In experiments on BaSO4 (Pnma), a = 8.884, b = 5.456, c = 7.157 Å (diffraction, on the paper's own axes). With DFT-HSE06, we obtain for BaSO4 (barium sulfate) (Pnma, #62) a lattice constant a of 8.910 Å, a lattice constant b of 5.509 Å and a lattice constant c of 7.199 Å.